Calculated properties

HSE06 with spin-orbit coupling run on CaZnOS [P63mc], on the r2SCAN structure finished: computed minimum direct energy gap = 4.02 eV; vs observed: optical gap 4.5 eV (the peak of the host exciton's band, not its onset, at 10 K, by luminescence excitation spectroscopy, on a powder)
r²SCAN+D4 run on CeAl2 [Fd-3m, #227] finished: total magnetic moment per atom = 0.4 μ_B/atom
HSE06 run on RbPSe6 [Pca2_1, #29] finished: computed minimum direct energy gap = 2.84 eV
PBEsol run on K2AgIn3Se6 [C2/c] finished: computed bandgap = 1.1 eV
an optimally tuned hybrid with spin-orbit coupling run on CsBa2SnS4Cl [P21/c], on the r2SCAN+rVV10 structure finished: computed bandgap = 4.6 eV; vs observed: CsBa2SnS4Cl (α, monoclinic): band gap 2.6 eV
HSE06 run on tellurantimony (Sb2Te3) finished: computed minimum direct energy gap = 0.76 eV
MS2 run on beta-GaS [P63/mmc] finished: average volume per atom = 23 Å3/atom; vs observed: volume 21.57 Å³/atom (diffraction)
optB88-vdW run on scheelite-type BaMoO4 finished: second-order elastic constant C33 = 86.9 GPa, second-order elastic constant C44 = 28.8 GPa, second-order elastic constant C66 = 35.1 GPa
r²SCAN-L run on α-CsCl finished: lattice constant a = 4.118 angstrom; vs observed: a = 4.121 Å (CsCl type, 298 K, X-ray diffraction)
HSE06 run on HoIr2 [Fd-3m, #227] finished: lattice constant a = 7.489 angstrom; vs observed: a = 7.49 Å (diffraction)
revPBE+D3 run on Mo5Ge3 [P6_3/mcm, #193] finished: total magnetic moment per atom = 0.0 μ_B/atom
BEEF-vdW run on CsCl-type NH4Cl [P-43m, #215] finished: second-order elastic constant C33 = 39.2 GPa, second-order elastic constant C44 = 7.4 GPa, second-order elastic constant C66 = 7.4 GPa
vdW-DF2 run on L21 Ru2VGe finished: total magnetic moment per atom = 0.2 μ_B/atom
r²SCAN+D4 run on KLuW2O8 [C2/c, #15] finished: lattice constant a = 10.589 angstrom, b-axis lattice constant = 10.215 angstrom, c lattice constant = 7.468 angstrom, lattice angle β = 130.78 deg; vs observed: a = 10.576, b = 10.214, c = 7.487 Å (single crystal, single-crystal X-ray diffraction, on the paper's own axes)
PET-MAD (a learned potential that was trained on r²SCAN), at its own relaxed structure and not DFT's run on rock-salt ThS finished: formation energy = -2.1 eV/atom; vs observed: formation enthalpy -94.5 kcal/mol (single crystal, 298 K)
B3LYP run on D022 TaPd3 [I4/mmm] finished: total magnetic moment per atom = 0.0 μ_B/atom
vdW-DF-cx run on marcasite-type FeSe2 [Pnnm] finished: spin moment of iron = 0.00 μB
rVV10 run on CaWO4 [I4_1/a, #88] finished: B0 = 84 GPa; vs observed: bulk modulus 78 GPa
PBE+U run on half-Heusler ZrCoSb finished: lattice constant a = 6.091 angstrom; vs observed: a = 6.074 Å (300 K, powder XRD)
PBEsol run on half-Heusler TiNiSn finished: formation energy = -0.6 eV/atom
r²SCAN+D4 run on Os [P63/mmc] finished: average volume per atom = 14 Å3/atom; vs observed: volume 13.98 Å³/atom (diffraction)
PBE+D3 run on BiO(IO3) [Pca2_1, #29] finished: average volume per atom = 15 Å3/atom; vs observed: volume 14.96 Å³/atom (296 K, diffraction)
revTPSS run on Cs2HgCl4 [Pnma, #62] finished: formation energy = -1.5 eV/atom
optB88-vdW run on tetragonal BaC2 [I4/mmm, #139] finished: average volume per atom = 23 Å3/atom